With r2SCAN meta-GGA, we obtain for the (010) surface of Al3F11 (C2/c) (remark: may be polar) a surface energy of 1.1 J/m². Calculations on In2NbTi3N2 (P3m1, no. 156) with r2SCAN meta-GGA yield a density of 7.04 g/cm³, an energy above competing phases of 36 meV/atom, a cohesive energy of 5.45 eV/atom and a states at Fermi level of 0.54 per eV per atom. Calculations on the (01-12) surface plane of Be3B2O3N2 (R3m, no. 160) with r2SCAN meta-GGA (remark: may be polar) yield a surface energy of 2.2 J/m². Calculations on Th5BaN6 (C2/m, no. 12) with r2SCAN meta-GGA yield a volume of 18 Å³ per atom. Calculations on Sr7Zn5Si5 (P-6m2) with r²SCAN+rVV10 yield a bulk modulus of 42 GPa. With r2SCAN meta-GGA, we obtain for Bi4Nb10TcTeO36 (P1) (remark: the magnetic order is undecided) a largest atomic moment of 1.62 μB, a magnetisation of 0.05 T and a lead of parallel spins over the best other order of 0.0 meV per magnetic atom. Calculations on Nd8SiO32As7 (I222, no. 23) with r2SCAN meta-GGA yield a shear modulus of 45 GPa and a Young's modulus of 121 GPa. With band alignment in G0W0 (on r²SCAN's bands), we obtain for the (0001) surface plane of epsilon-indium monoselenide an ionisation energy by G0W0 of 6.23 eV and an electron affinity by G0W0 at the most stable face of 5.03 eV. As measured, InSe (layered, R3m) has an electron affinity of 4.45 eV (few layers). With r²SCAN+rVV10, we obtain for a neutral vacant silver site in InAgBaSe3 (Cmcm, no. 63) (Ag-rich) a formation energy of 0.4 eV. With r2SCAN meta-GGA, we obtain for Pd4Fe2Cr (C2/m, no. 12) a formation energy of -0.1 eV per atom. With r2SCAN meta-GGA, we obtain for Al15InRu8Co8 (P4/nmm, no. 129) a formation energy of -0.6 eV per atom. Calculations on the (10-11) surface plane of Mg4Cd4O3F12 (R3m, no. 160) with r²SCAN+rVV10 (remark: perhaps lowered by a distortion) yield a surface energy of 1.0 J/m². Calculations on KSbO2 (C2/c) with HSE06 hybrid DFT yield a calculated least direct gap of 2.91 eV and a calculated band gap with spin-orbit coupling of 2.91 eV. With r2SCAN meta-GGA, we obtain for HfGe (Cmcm, no. 63) a calculated band gap of 0.0 eV. Measurements on HfGe (Pnma) find a band gap of 0 eV (metallic, no gap). Calculations on Mg16CuCa7F48 (C2/m, no. 12) with r²SCAN0 yield a density of 3.00 g/cm³ and an energy above competing phases of 49 meV/atom. Calculations on GaCuSiTe4 (I-4, no. 82) with HSE06 hybrid DFT yield a calculated least direct gap of 2.00 eV. Calculations on LiSbO3 (Pnna) with HSE06 hybrid DFT yield a calculated least direct gap of 4.35 eV. With r2SCAN meta-GGA, we obtain for Bi2Sn6Cu5Ni2 (P-3m1, no. 164) a shear modulus of 34 GPa and a Young's modulus of 90 GPa. With r2SCAN meta-GGA, we obtain for TiHf2O6 (P2_1/c, no. 14) a bulk modulus of 166 GPa. With r2SCAN meta-GGA, we obtain for the (310) surface plane of Al2Fe2Ge (C2/m, no. 12) a work function of 4.5 eV. With r2SCAN meta-GGA, we obtain for Fe3B2 (P4/mbm) a magnetic moment of 1.4 μB per atom. Calculations on the (001) surface plane of Al2CsSbTe2 (P-4m2, no. 115) (atoms: as cut) with r²SCAN+rVV10 yield a semilocal ionisation energy of 1.01 eV and a semilocal electron affinity of -0.42 eV. With diffusion Monte Carlo on cohesion (with LDA's fixed nodes, against r²SCAN+rVV10), we obtain for AlLiCs2As2 (Ibam, no. 72) a correction by diffusion Monte Carlo to the cohesive energy of -0.13 eV per atom. With DFT (PBEsol), we obtain for La3NTe (Cmcm, no. 63) a magnetic moment of 0.0 μB per atom. Calculations on TiCu3LiS4 (P-43m, no. 215) with HSE06 hybrid DFT yield a magnetic moment of 0.0 μB per atom. With HSE06 hybrid DFT, we obtain for Ti8Ga8O27S (P1, no. 1) a volume of 12 Å³ per atom. With HSE06 hybrid DFT, we obtain for Nb4O5 (P42/nmc) a calculated least direct gap of 0.90 eV and a calculated band gap with spin-orbit coupling of 0.87 eV. With r²SCAN+rVV10, we obtain for W2Se3S4 (C2, no. 5) a magnetic moment of 0.0 μB per atom. Calculations on the (101) surface plane of Cu2GeTeSe2 (Imm2, no. 44) with r2SCAN meta-GGA yield a surface energy of 0.3 J/m². Calculations on GdSAt (Pmmn, no. 59) with r²SCAN+rVV10 yield a density of 6.07 g/cm³ and an energy above competing phases of 24 meV/atom. Calculations on BeFe8BAs4 (I422, no. 97) with r2SCAN meta-GGA yield a largest atomic moment of 2.51 μB, a magnetisation of 1.29 T, a size of the spin polarisation at Fermi level of 46 % and a lead of parallel spins over the best other order of 13 meV per magnetic atom. With r²SCAN+rVV10, we obtain for SnMg4As4 (Pnma, no. 62) a magnetic moment of 0.0 μB per atom.